With LAK, we obtain for Cr₃MnSi₄ (space group R3, rhombohedral) (biaxial ε_∥ = +1.6%, (0001) plane) (remark: doubtful) a net magnetic moment μ of 0.77 Bohr magnetons per atom.
With PBE+U, we obtain for Gd3MnPb3Bi2 (space group P63/mcm) a net magnetic moment μ of 2.03 Bohr magnetons per atom.
With RPBE, we obtain for CdCuO₂ (space group P3m1, trigonal) a net magnetic moment μ of 0.09 Bohr magnetons per atom.
With DFT-PBEsol, we obtain for CuFeSe₂ (copper iron selenide) (space group R3̄m, rhombohedral) (input structure in space group R3̄m) a net magnetic moment μ of 0.68 Bohr magnetons per atom.
With DFT-PBE, we obtain for FeCoNi2B2 (space group Fmm2) a net magnetic moment μ of 0.54 Bohr magnetons per atom.
With PBE+U, we obtain for CrMn₃O₈ (space group P6₃mc, hexagonal) a net magnetic moment μ of 0.92 Bohr magnetons per atom.
Calculations on Co₃TlN (space group Pm3̄m, cubic) (ferromagnetic (111) planes stacked antiferromagnetically) with DFT-PBE yield a net magnetic moment μ of 0.00 Bohr magnetons per atom.
With LDA (VWN), we obtain for IrCo₅ (space group C2/m, monoclinic) a net magnetic moment μ of 1.20 Bohr magnetons per atom.
Calculations on CrAsO₄ (chromium arsenate) (space group I4̄, tetragonal) with DFT-PBE yield a net magnetic moment μ of 0.50 Bohr magnetons per atom.
Calculations on LiLaMnO₄ (space group P4/nmm, tetragonal) with PBE+U yield a net magnetic moment μ of 0.43 Bohr magnetons per atom.
Calculations on TiBiSc₂O₆ (space group R3, rhombohedral) with DFT-r2SCAN yield a net magnetic moment μ of 0.10 Bohr magnetons per atom.
Calculations on MnCoB₂ (space group Pmn2₁, orthorhombic) (+1.6% uniaxial strain parallel to [100]) with MS2 yield a net magnetic moment μ of 0.49 Bohr magnetons per atom. Experimentally, unstrained Co0.5Mn0.5B (alloy, Pnma) has a saturation moment per atom of 0.4245 μB (VSM).
Calculations on LaFeGe (space group P-62m) (on the lattice of ScFeGe) with DFT-PBEsol yield a net magnetic moment μ of 0.34 Bohr magnetons per atom.
With DFT-PBEsol, we obtain for CuZn3O4 (space group C2/m) a net magnetic moment μ of 0.00 Bohr magnetons per atom.
Calculations on L10 PtFe (space group P4/mmm, tetragonal) with BLYP yield a net magnetic moment μ of 1.61 Bohr magnetons per atom. Measurements on PtFe (P4/mmm) find a net moment of 1.7 μB/atom.
Calculations on Co₅Ni₂SiGe₃ (space group P6̄m2, hexagonal) (P = 12 GPa) with DFT-PBE yield a net magnetic moment μ of 0.17 Bohr magnetons per atom.